Computed values

Within DFT-PBEsol, GaIn6P7 [R3m] (-2.4% (0001) biaxial strain, out-of-plane dimension fixed) is found to have a mean electron mass of 0.08 electron masses.
Within GFN1-xTB (tight binding), a nanosheet of W3S5Te (biaxial strain ε_∥ = +0.75%) is found to have an energy relative to the unstrained cell of 1.302 meV/atom and a mean in-plane stress, positive in tension of 0.904 N/m.
Ga2AlP2Sb [P3m1] was studied in PET-MAD-S 1.6 (machine-learned potential), where its volume equals 23.0 Å³ per atom.
Within DFT-PBE, MgHgSe2 [R3m] (-1.6% biaxial strain in the (0001) plane) is found to have a lowest optical phonon at the zone centre (negative if imaginary) of 32.18 cm⁻¹.
ordered Sc0.5Al0.5N [P-4m2] was studied in DFT-PBE, where its hole mass (harmonic mean over directions) equals 1.948 m_e.
lithium aluminum telluride [R3m] was studied in DFT-r2SCAN, where its hole mass (harmonic mean over directions) equals 0.579 m_e.
Within GW (G0W0 from PBE), cubic perovskite barium zirconate (uniaxial strain ∥ [111]: +1.6%) is found to have a calculated smallest direct gap of 4.770 eV. Experiment gives unstrained BaZrO3 (cubic perovskite, Pm-3m) a smallest direct gap of 4.89 eV (UV-visible transmittance).
Within SevenNet-l3i5 (machine-learned potential), GaAl3S6 [R-3] is found to have a volume of 18.5 Å³ per atom.
Within DFT-PBE, KAgBrI [R3m] (P = 0.5 GPa) is found to have a lattice constant a of 4.558 Å, a lattice constant c of 21.92 Å, a density of 4.469 g/cm³, a mean distance to the nearest neighbour of 3.079 Å, a shortest distance from I to its first shell of neighbours of 2.993 Å and a longest distance from I to its first shell of neighbours of 2.993 Å.
Within DFT-HSE06, ordered Al0.75Ga0.25As [P-43m] ((111) biaxial strain, ε = -1.5%) is found to have a calculated band gap of 1.85 eV. Experiment gives unstrained Al0.75Ga0.25As (alloy, F-43m) a band gap of 2.0 eV (300 K, indirect, Schottky barrier photoresponse).
Al8C3Si3 [Cm] ((001) biaxial strain, ε = +2%) was studied in DFT-PBEsol, where its lattice constant a equals 19.55 Å, its lattice constant b equals 3.548 Å, its lattice constant c equals 6.134 Å, its density equals 2.642 g/cm³, its mean distance to the nearest neighbour equals 2.138 Å and its shortest distance from Si to its first shell of neighbours equals 2.452 Å.
Within DFT-PBEsol, Ba2Zn3As2O2 [I4/mmm] ((100) biaxial strain, ε = +3%) is found to have a mean in-plane stress, positive in tension of 3.222 GPa.